Computed values

Pb2PH (P3m1) | DFT (PBE) | V/N 25.1 Å^3/atom
SrZn<sub>2</sub>N<sub>2</sub> (P2/m), -1.6% uniaxial strain along [100] | DFT (PBEsol) | V/N 14.4 Å^3/atom
ordered GaP<sub>0.2</sub>As<sub>0.8</sub> (I-4), -0.75% biaxial strain in the (001) plane | WC | V/N 22.3 Å^3/atom
AlCNi<sub>3</sub> (Pm-3m) | DFT (PBEsol) | V/N 10.4 Å^3/atom
GeSc2Se2Te2 (Imm2), -1% biaxial strain in the (001) plane | DFT-LDA | V/N 24.1 Å^3/atom
K<sub>2</sub>TaNbSe<sub>6</sub> (P4/mmm) | WC | V/N 26.1 Å^3/atom
FePd (R-3m), -2% biaxial strain in the (0001) plane | MEAM (force field) | V/N 13.4 Å^3/atom
PtSn4 (Ccce) | PET-MAD-S 1.6 (machine-learned potential) | V/N 24.0 Å^3/atom [experimental value: volume 23.39 Å³/atom (diffraction)]
Ga<sub>3</sub>Te<sub>2</sub>S (P-3m1), P-3m1 order with 17% unlike pairs | PET-MAD-S 1.6 (machine-learned potential) | V/N 22.8 Å^3/atom
B2 LaMg | PET-MAD-S 1.6 (machine-learned potential) | V/N 31.6 Å^3/atom [experimental value: volume 31.17 Å³/atom (diffraction)]
Ge3SSeTe (Cm) | DFT (PBE) | V/N 24.4 Å^3/atom
InB<sub>2</sub>AlP<sub>4</sub> (Amm2) | PET-MAD-S 1.6+D3(BJ) (machine-learned potential) | V/N 16.5 Å^3/atom
L21 ZnCo<sub>2</sub>Ge | DFT (PBE) | V/N 11.9 Å^3/atom
LaTaTe (P4/nmm), at 2 GPa | MACE-MPA-0 (machine-learned potential) | V/N 28.7 Å^3/atom
CdSc<sub>2</sub>O<sub>4</sub> (Fd-3m) | SevenNet-0 (machine-learned potential) | V/N 13.4 Å^3/atom
AlGaAsP (Pmm2), +2.4% biaxial strain in the (010) plane | DFT (PBE) | V/N 23.0 Å^3/atom